{"formula": "NiRuZrSi2", "sg": "I-4m2, #119", "xc": "DFT (PBE)", "density of states within about 0.2 eV of the Fermi level [states/eV per atom]": 0.493, "Drude plasma energy (mean over directions) [eV]": 4.454, "Drude plasma energy (in the basal plane) [eV]": 3.838, "Drude plasma energy (along c) [eV]": 5.481, "resistivity times mean free path, ρλ (mean over directions) [10⁻¹⁶ Ω m²]": 12.60, "resistivity times mean free path, ρλ (in the basal plane) [10⁻¹⁶ Ω m²]": 15.85}
{"formula": "w-boron nitride", "case": "-1.2% biaxial strain in the (0001) plane", "experiment": "unstrained BN (hexagonal, P63/mmc): band gap 6.4 eV (approximate)", "xc": "non-SCC DFTB (tight binding)", "calculated band gap [eV]": 8.63}
{"formula": "YMnWO6", "sg": "C2/c", "xc": "PBE+U", "energy of formation [eV per atom]": -2.70}
{"formula": "niobium(IV) selenide (NbSe2)", "case": "freestanding sheet, +0.5% biaxial strain in its plane", "xc": "DFT (PBEsol)", "lowest optical phonon at the zone centre (negative if imaginary) [cm⁻¹]": 128.8}
{"formula": "Au2Rb5CsGe8", "sg": "Pmm2, #25", "case": "-0.8% biaxial strain in the (001) plane", "xc": "DFT (PBEsol)", "mean electron mass [electron masses]": 0.62}
{"formula": "TeMoO6", "sg": "P4/mmm, #123", "case": "at 5 GPa", "xc": "DFT (PBE)", "calculated band gap [eV]": 0.00}
{"formula": "Ti4S5Se3", "sg": "P3m1, #156", "case": "P3m1 order with 10% unlike pairs", "xc": "PET-MAD-S 1.6 (machine-learned potential)", "remark": "doubtful: it includes the strain energy of another functional's geometry", "energy of formation [eV per atom]": -1.27}
{"formula": "Mo3FeN4", "sg": "P2/m", "case": "+3% uniaxial strain along [010]", "xc": "MACE-MPA-0 (machine-learned potential)", "volume [Å³ per atom]": 9.7}
{"formula": "gallium monophosphide (GaP)", "sg": "R-3m, #166", "experiment": "GaP (F-43m): bulk modulus 88.7 GPa", "xc": "DFT (PBEsol)", "bulk modulus [GPa]": 76}
{"formula": "Au3Pd2Ir", "sg": "C2/m, #12", "case": "-0.8% biaxial strain in the (100) plane", "xc": "BLYP", "volume [Å³ per atom]": 17.6}
{"formula": "HfZrO4", "sg": "P-4m2, #115", "xc": "DFT (PBE)", "energy of formation [eV per atom]": -3.41}
{"formula": "gallium monosulfide (GaS)", "sg": "P6_3/mmc, #194", "case": "started as NiAs type", "xc": "optB88-vdW", "volume [Å³ per atom]": 19.3}